DFT results

GFN1-xTB (tight binding) run on hexagonal TiMoS4 (P-6m2) (remark: doubtful: it relaxed to a cell whose proportions differ from the given one's by over 8%) finished: calculated E_gap = 0.09 eV
MACE-MPA-0 (machine-learned potential) run on In2GaN3 (Imm2) finished: mean atomic volume = 14.5 Å^3/atom
HSE06 run on SnSb2Te4, free-standing 2D crystal, +0.8% in-plane biaxial strain finished: electron affinity χ = 4.41 eV
r2SCAN+D3(BJ) run on AuCuSn2 (P3m1), +1% uniaxial strain along [0001] finished: density of states within about 0.4 eV of the Fermi energy = 0.317 states/eV per atom
GW (G0W0@PBEsol) run on NaKGeF6 (F-43m) finished: calculated minimum direct band gap = 10.75 eV
r²SCAN run on orthorhombic ordered Hf0.25Zr0.75O2 (Amm2) finished: calculated minimum direct band gap = 4.775 eV
GLLB-SC run on triclinic ordered W0.5Mo0.5Te0.5Se1.5 (P1), -1% [001] uniaxial strain (remark: doubtful) finished: average electron effective mass = 0.57 m_e
PBEsol run on hexagonal CsW3O9 (P6/mmm), +1% [0001] uniaxial strain finished: mean atomic volume = 14.2 Å^3/atom
r2SCAN+rVV10 run on tetragonal LiMg6InO8 (P4/mmm) finished: average electron effective mass = 0.41 m_e
PBEsol run on tetragonal Pb2Rh (I4/mcm) finished: mean atomic volume = 21.6 Å^3/atom [expt.: volume = 21.64 Å³/atom (diffraction)]
PBE run on rock-salt ZnTe finished: density ρ = 6.669 g/cm^3, mean NN distance = 2.886 Å, a = 5.771 Å, d_min(Zn–any atom) = 2.886 Å [expt.: ZnTe (F-43m): density = 5.51 g/cm³ (300 K)]
PBEsol run on fcc Cu finished: elastic stiffness constant C44 = 91.37 GPa, ν_VRH = 0.342, longitudinal wave velocity of the polycrystalline aggregate = 5.131 km/s, speed of sound (shear waves, polycrystal) = 2.515 km/s, elastic Debye temperature θD = 373.2 K [expt.: C44 = 75.8 GPa (fcc, single crystal, listed beside 0 K calculations), Poisson's ratio = 0.34 (fcc, 298 K), longitudinal speed of sound = 5 km/s (298 K), transverse speed of sound = 2325 m/s (293 K), Debye temperature = 315 K (3-layer polytype, calorimetric, Debye curve matched to heat capacity at half of 3R)]
r²SCAN run on monoclinic YLuTa2O8 (C2), (001) in-plane biaxial strain of +2.4%, no out-of-plane cell relaxation finished: calculated minimum direct band gap = 4.805 eV
optB86b-vdW run on trigonal Ni2HgSe3 (P-3m1) finished: density of states within about 0.4 eV of the Fermi energy = 0.305 states/eV per atom
r²SCAN run on orthorhombic Li2GeO3 (Cmc21), biaxially strained by -0.5% in the (010) plane finished: mean atomic volume = 10.5 Å^3/atom [expt.: unstrained Li2GeO3 (Cmc21): volume = 10.66 Å³/atom (diffraction)]
PBEsol run on tetragonal Ta2O5 (I4/mmm), 10 GPa finished: mean atomic volume = 17.7 Å^3/atom [expt.: Ta2O5 (Pmmm) at ambient pressure: volume = 12.73 Å³/atom (diffraction)]
r2SCAN+D3(BJ) run on hexagonal ZrBr3 (P63/mcm), biaxially strained by +2.4% in the (11-20) plane (remark: doubtful) finished: density of states within about 0.2 eV of the Fermi energy = 0.314 states/eV per atom
r²SCAN run on cubic Sr2HfPbO6 (Fm-3m), 4.5 GPa finished: a = 8.255 Å, density ρ = 7.755 g/cm^3, mean NN distance = 2.211 Å, minimum distance from O to its nearest neighbors = 2.024 Å, longest O–neighbour distance in the first coordination sphere = 2.104 Å, relative volume variation = -2.688 %
r²SCAN run on monoclinic PbMg5S3Se3 (Cm), 8 GPa finished: a = 13.34 Å, b-axis length = 4.042 Å, length of lattice vector c = 9.676 Å, density ρ = 4.218 g/cm^3, mean NN distance = 2.466 Å, minimum distance from Se to its nearest neighbors = 2.471 Å
vdW-DF run on tetragonal LiAgCl2 (P4/mmm) finished: mean atomic volume = 22.0 Å^3/atom
PBE run on rock-salt CrN (Fm-3m) (remark: not the ground state) finished: density of states within about 0.2 eV of the Fermi energy = 1.143 states/eV per atom, ⟨vF⟩ = 2.146 10⁵ m/s, spin polarization ratio near the Fermi energy = 72.23 %, maximum site-projected spin moment = 2.447 μ_B [expt.: ordered moment = 2.4 μB (for Cr, in the orthorhombic phase below the Néel point, by neutron diffraction)]
PBEsol run on rhombohedral HfTa (R-3m), at the lattice parameters of TiTa finished: density of states within about 0.2 eV of the Fermi energy = 1.206 states/eV per atom, ⟨vF⟩ = 5.777 10⁵ m/s
PBEsol+D3(BJ) run on monoclinic BaLaBiI8 (C2) finished: average electron effective mass = 0.47 m_e
rSCAN run on trigonal CoAg (P3m1), spin-paired calculation finished: density of states within about 0.2 eV of the Fermi energy = 1.679 states/eV per atom, ⟨vF⟩ = 1.837 10⁵ m/s